{"compound": "WSiC₂", "space_group": "P3m1, #156", "system": "P3m1-type order, 12% pairs of dissimilar atoms", "method": "GGA-PBE", "remark": "doubtful: it includes the strain energy of another functional's geometry", "enthalpy of formation [eV/atom]": 0.18}
{"compound": "Ag₃AsO₃", "space_group": "R3c, #161", "system": "(0001)-plane biaxial strain: +1%", "method": "SevenNet-0 (machine-learned potential)", "E_strain [meV/atom]": 0.700, "mean in-plane stress σ_∥ (positive = tensile) [GPa]": 0.763}
{"compound": "TiCoAl₂", "space_group": "Pmn2₁, #31", "method": "PET-OMat-S (machine-learned potential)", "remark": "without LO-TO splitting", "top zone-centre optical mode [cm-1]": 394}
{"compound": "zinc-blende CdS", "space_group": "F-43m", "experiment": "CdS (P63mc): Poisson's ratio = 0.38; CdS (hexagonal, point group 6mm, P63mc): longitudinal speed of sound = 4500 m/s (single crystal, extensional mode), transverse speed of sound = 1800 m/s (single crystal, shear mode); CdS (wurtzite, P63mc): Debye temperature = 219.32 K (from elastic constants)", "method": "PW91", "Voigt-Reuss-Hill Poisson ratio ν_VRH": 0.361, "longitudinal sound speed in the polycrystalline material [km/s]": 4.130, "S-wave velocity of the polycrystalline material [km/s]": 1.927, "Debye temperature from elastic constants [K]": 217.7}
{"compound": "Nb₂WMoS₈", "space_group": "Pmm2, #25", "system": "biaxially strained by +2% in the (010) plane, cell otherwise fixed", "method": "r²SCAN", "electronic density of states near the Fermi level (within about 0.4 eV) [states/eV per atom]": 0.386}
{"compound": "BiSbSeTe₂", "system": "nanosheet, -3% uniaxial strain along the shortest lattice vector", "method": "GGA-PBEsol", "IP [eV]": 4.98}
{"compound": "ZrZn₂Ga", "space_group": "P4/mmm, #123", "method": "GGA-PBEsol", "remark": "without LO-TO splitting", "top zone-centre optical mode [cm-1]": 242}
{"compound": "MnFePtNi₉", "space_group": "Amm2, #38", "system": "(001)-plane biaxial strain: +2.4%", "method": "SevenNet-0 (machine-learned potential)", "volume per atom [Å^3/atom]": 11.7}
{"compound": "HfTi₃TaN₅", "space_group": "R3m, #160", "method": "GGA-PBE", "volume per atom [Å^3/atom]": 10.3}
{"compound": "LiAuF₂", "space_group": "P4/mmm, #123", "method": "GGA-PBE", "ρ [g/cc]": 5.790, "mean NN distance [angstrom]": 2.049, "unit-cell edge length a [angstrom]": 4.115, "lattice parameter c [angstrom]": 4.098, "mean Au-site bond distance (CN = 6) [angstrom]": 2.623}
{"compound": "MgCdSn2O6", "space_group": "R3", "system": "+1.5% biaxial strain in the (10-10) plane", "method": "GGA-PBEsol", "effective mass of electrons [mₑ]": 0.22}
{"compound": "Na₆ZnSn₂", "space_group": "C2/m, #12", "system": "(010)-plane biaxial strain: +3.6%", "experiment": "unstrained Na6ZnSn2 (C2/m): volume = 28.26 Å³/atom (293 K, diffraction)", "method": "PET-OMat-S (machine-learned potential)", "volume per atom [Å^3/atom]": 30.7}
{"compound": "WTeO6", "space_group": "P4cc", "method": "r²SCAN", "volume per atom [Å^3/atom]": 13.1}
{"compound": "AlTaO₄", "space_group": "P-4m2, #115", "method": "HSE", "calculated minimum direct energy gap [eV]": 4.627}
{"compound": "AuSn₈Sb", "space_group": "C222, #21", "system": "(001)-plane biaxial strain: -1.6%", "method": "PET-OMAD-S (machine-learned potential)", "E_strain [meV/atom]": 2.375, "mean in-plane stress σ_∥ (positive = tensile) [GPa]": -0.909}
{"compound": "Hf₂SnTiS₈", "system": "nanosheet", "method": "r²SCAN", "IP [eV]": 6.60}